First-principles data

Formula & Space group & Case & Functional & Remark & Result & lab value \\
\hline
KMgBi & P4/nmm, no. 129 & - & RS-DDH & - & calculated lowest direct bandgap 1.072 eV & band gap = 0.02 eV (single crystal, 5.2 K, scanning tunnelling spectroscopy) \\
Sr$_2$IrCd & Cm, no. 8 & - & DFT-HSE06 & without LO-TO splitting & top zone-centre optical mode 173 cm^-1 & - \\
Ti$_2$AgNiAl$_2$ & P-6m2, no. 187 & - & DFT-HSE06 & doubtful: it includes the strain energy of another functional's geometry & formation enthalpy -0.3 eV/atom & - \\
ordered In$_{0.25}$Ga$_{0.75}$As & Pmm2, no. 25 & - & DFT-HSE06 & - & V/N 24 A^3/atom & - \\
LiYSe$_2$ & P3m1, no. 156 & - & MS2 & - & formation enthalpy -1.8 eV/atom & - \\
cristobalite-type AlPO$_4$ & I-4, no. 82 & - & MS-PBEl & - & V/N 16 A^3/atom & AlPO4 (P3221): volume = 12.88 Å³/atom (298 K, diffraction) \\
Lu$_3$InS$_6$ & R3, no. 146 & - & DFT-PBEsol & without LO-TO splitting & top zone-centre optical mode 332 cm^-1 & - \\
Hf2SnSe6 & P-3m1 & - & r2SCAN+D3(BJ) & - & frequency of the lowest Γ-point optical mode (negative values denote imaginary frequencies) 17.17 cm^-1 & - \\
Cs$_2$NaFeCl$_6$ double perovskite & - & - & revTPSS & - & magnetic moment per atom 0.5 Bohr magnetons per atom & - \\
TiNbGe & P-62m, no. 189 & - & LDA (VWN) & - & electronic DOS in a window of about ±0.2 eV centered on the Fermi energy 0.769 states/eV per atom & - \\
Ca$_2$PtAu$_3$ & R-3m, no. 166 & - & r2SCAN-L & - & V/N 21 A^3/atom & - \\
CuAu-I-type MnPd & - & +3% [001] uniaxial strain & DFT (LDA) & - & electronic DOS in a window of about ±0.4 eV centered on the Fermi energy 0.554 states/eV per atom; largest local magnetic moment (spin contribution) 3.584 Bohr magnetons & unstrained MnPd (CuAuI type, P4/mmm): ordered moment = 4.4 μB (for Mn, 298 K, neutron diffraction) \\